K4Fe3F12 (R-3m): theory against experiment

### Net moment
| source | value | notes |
|---|---|---|
| DFT-PBE | 0.001 μB/atom | calculated |
| lab | 0.285 μB/atom | at 10 K, by magnetisation and neutron diffraction, on a powder |

### Volume
| source | value | notes |
|---|---|---|
| DFT-PBE | 14.85 Å³/atom | calculated |
| DFT-HSE06 | 14.46 Å³/atom | calculated |
| r2SCAN+U | 14.02 Å³/atom | calculated |
| lab | 14.18 Å³/atom | 296 K, diffraction |